Calculated properties

YSc<sub>2</sub>AlN<sub>4</sub> (Pmmm) | SevenNet-0 (machine-learned potential) (remark: without LO-TO splitting) | maximum zone-center phonon frequency (no LO-TO splitting): 656 cm^-1
Mo<sub>2</sub>TiSi<sub>3</sub> (Amm2), -1.5% uniaxial strain along [010] | hybrid DFT (HSE06) (remark: without LO-TO splitting) | maximum zone-center phonon frequency (no LO-TO splitting): 409 cm^-1
α-elemental tin, +0.5% biaxial strain in the (110) plane | DFT-PBEsol (remark: without LO-TO splitting) | maximum zone-center phonon frequency (no LO-TO splitting): 182 cm^-1 [experiment: Sn (diamond cubic (alpha-Sn), Fd-3m): highest zone-centre phonon 198 cm⁻¹ (film, 300 K, Raman spectroscopy)]
Cd<sub>7</sub>Sn (Fm-3m), on the lattice of Ag7Sn | MACE-MPA-0 (machine-learned potential) (remark: without LO-TO splitting) | maximum zone-center phonon frequency (no LO-TO splitting): 197 cm^-1
MgHfPtZn (F-43m) | SevenNet-l3i5 (machine-learned potential) (remark: without LO-TO splitting) | maximum zone-center phonon frequency (no LO-TO splitting): 273 cm^-1
MgCd<sub>2</sub>BiClI<sub>2</sub> (Pm) | DFT-PBEsol (remark: without LO-TO splitting) | maximum zone-center phonon frequency (no LO-TO splitting): 264 cm^-1
CdZn3Se3Te (Cm), +3% uniaxial strain along [001] | MACE-MPA-0 (machine-learned potential) (remark: without LO-TO splitting) | maximum zone-center phonon frequency (no LO-TO splitting): 183 cm^-1
L12 Au<sub>3</sub>Cu, +2% biaxial strain in the (110) plane, other dimensions held | EAM (force field) (remark: without LO-TO splitting) | maximum zone-center phonon frequency (no LO-TO splitting): 153 cm^-1
YTi<sub>2</sub>N<sub>3</sub> (I4/mmm), at 3 GPa | SevenNet-0 (machine-learned potential) (remark: without LO-TO splitting) | maximum zone-center phonon frequency (no LO-TO splitting): 536 cm^-1
Mo3WN4 (P-6m2), -0.8% uniaxial strain along [11-20] | DFT (r2SCAN) (remark: without LO-TO splitting) | maximum zone-center phonon frequency (no LO-TO splitting): 602 cm^-1
ZrPtZn (P-62m) | SevenNet-0 (machine-learned potential) (remark: without LO-TO splitting) | maximum zone-center phonon frequency (no LO-TO splitting): 173 cm^-1
elemental fluorine (F) (Fmmm), at 3 GPa | rVV10 (remark: without LO-TO splitting) | maximum zone-center phonon frequency (no LO-TO splitting): 908 cm^-1
Ga<sub>2</sub>AsTe (R-3m) | PET-MAD-S 1.6 (machine-learned potential) (remark: without LO-TO splitting) | maximum zone-center phonon frequency (no LO-TO splitting): 173 cm^-1
Y<sub>3</sub>CuZn<sub>2</sub> (P-3m1) | hybrid DFT (HSE06) (remark: without LO-TO splitting) | maximum zone-center phonon frequency (no LO-TO splitting): 158 cm^-1
LiCa2AsO (P4/mmm) | MACE-MPA-0 (machine-learned potential) (remark: without LO-TO splitting) | maximum zone-center phonon frequency (no LO-TO splitting): 445 cm^-1
Rh2O3(II)-type diindium trioxide, -3% biaxial strain in the (010) plane | DFT-PBEsol (remark: without LO-TO splitting) | maximum zone-center phonon frequency (no LO-TO splitting): 630 cm^-1 [experiment: unstrained In2O3 (cubic bixbyite, Ia-3): highest zone-centre phonon 628 cm⁻¹ (powder, 300 K, Raman scattering)]
NbRh<sub>2</sub>Cu (P4/mmm) | DFT-PBEsol (remark: without LO-TO splitting) | maximum zone-center phonon frequency (no LO-TO splitting): 232 cm^-1
TiPd<sub>2</sub>Sn (I4/mmm) | DFT-PBEsol (remark: without LO-TO splitting) | maximum zone-center phonon frequency (no LO-TO splitting): 204 cm^-1
TiCu<sub>2</sub>Al (F-43m) | SOGGA11 (remark: without LO-TO splitting) | maximum zone-center phonon frequency (no LO-TO splitting): 318 cm^-1
Sb<sub>3</sub>GaP<sub>4</sub> (P3m1), on the lattice of In3GaP4 | DFT (r2SCAN) (remark: without LO-TO splitting) | maximum zone-center phonon frequency (no LO-TO splitting): 360 cm^-1
ordered HgSe<sub>0.5</sub>Te<sub>0.5</sub> (P3m1) | Stillinger-Weber (force field) (remark: without LO-TO splitting) | maximum zone-center phonon frequency (no LO-TO splitting): 208 cm^-1
AgPtAs (F-43m) | DFT (r2SCAN) (remark: without LO-TO splitting) | maximum zone-center phonon frequency (no LO-TO splitting): 166 cm^-1
Sc2In2Y3N7 (R3m) | DFT (r2SCAN) (remark: without LO-TO splitting) | maximum zone-center phonon frequency (no LO-TO splitting): 611 cm^-1
MgCd<sub>2</sub>Hg<sub>2</sub>Se<sub>5</sub> (Imm2) | PET-OMAD-S (machine-learned potential) (remark: without LO-TO splitting) | maximum zone-center phonon frequency (no LO-TO splitting): 286 cm^-1
MgGeSe<sub>2</sub> (P-3m1) | optB88-vdW (remark: without LO-TO splitting) | maximum zone-center phonon frequency (no LO-TO splitting): 281 cm^-1
BaMgCu<sub>2</sub>P<sub>2</sub> (P-3m1) | DFT-PBEsol (remark: without LO-TO splitting) | maximum zone-center phonon frequency (no LO-TO splitting): 280 cm^-1
Cd<sub>6</sub>ZnS<sub>7</sub> (R3m) | DFT (r2SCAN) (remark: without LO-TO splitting) | maximum zone-center phonon frequency (no LO-TO splitting): 325 cm^-1
CaGeIn<sub>4</sub>Se<sub>8</sub> (R3m), on the lattice of CaGeIn4S8 | DFT (r2SCAN) (remark: doubtful: a control may not isolate what it is meant to, or may not be quite as described; without LO-TO splitting) | maximum zone-center phonon frequency (no LO-TO splitting): 258 cm^-1
NbMo4Pt2Rh (P-4m2) | hybrid DFT (HSE06) (remark: without LO-TO splitting) | maximum zone-center phonon frequency (no LO-TO splitting): 273 cm^-1
Sn<sub>7</sub>C (Pm) | DFT-PBEsol (remark: without LO-TO splitting) | maximum zone-center phonon frequency (no LO-TO splitting): 523 cm^-1
tetragonal silver gallium disulfide, -1.5% biaxial strain in the (001) plane | DFT (r2SCAN) (remark: without LO-TO splitting) | maximum zone-center phonon frequency (no LO-TO splitting): 361 cm^-1 [experiment: unstrained AgGaS2 (I-42d): highest zone-centre phonon 368 cm⁻¹ (a transverse E mode)]
PtCdF6 (R-3) | DFT (r2SCAN) (remark: without LO-TO splitting) | maximum zone-center phonon frequency (no LO-TO splitting): 613 cm^-1